DFT results

formula; symmetry; system; theory; remark; volume [Å³/atom]; lab value
rhombohedral Fe2Sb3; #167; (0001) in-plane biaxial strain of +0.75%; HSE06; doubtful; 22; -
monoclinic Cu2InGa4; #12; (100) in-plane biaxial strain of +3%; SOGGA; -; 17; -
Ag2CdSiS3Te; Pc; -; HSE06; -; 25; -
RhAu8; I4/mmm; -; SOGGA; -; 16; -
tetragonal ZrSiS4; #141; pressurized to 2 GPa; HSE06; -; 21; -
Mg5ZnSTe5; P3m1; -; PBEsol; -; 30; -
RbPbRhF6; F-43m; -; r2SCAN; -; 15; -
TiRuNi3Al3; Amm2; -; PBEsol; -; 12; -
tetragonal CrNbF6; #123; spin polarisation off; optB88-vdW; -; 16; CrNbF6 (I4/mmm): volume = 16.22 Å³/atom (293 K, diffraction)
orthorhombic LaInO3; #62; (001) in-plane biaxial strain of -1.2%; PET-OMAD-S (machine-learned potential); -; 14; unstrained LaInO3 (Pnma): volume = 13.97 Å³/atom (295 K, diffraction)
tetragonal InPd6Te; #123; +2% axial strain in the [110] direction; optB88-vdW; -; 17; -
monoclinic ordered Hf0.75Zr0.25S2; #12; -; r²SCAN+D3(BJ); -; 23; -
tetragonal ordered Ba0.5Sr0.5LiSF; #99; -; LDA; -; 17; -
orthorhombic V6MnCo; #65; ordered P4/mmm structure; PBEsol; -; 12; -
monoclinic C6Cl4S4; #14; -1.2% axial strain in the [001] direction; SevenNet-l3i5+D3(BJ) (machine-learned potential); doubtful: it relaxed to a cell whose proportions differ from the given one's by over 8%; 19; -
triclinic C18H12N2S2; #2; pressurized to 4 GPa; r²SCAN+D3(BJ); doubtful: the cell's symmetry or starting geometry may have kept it from a lower structure; 9; -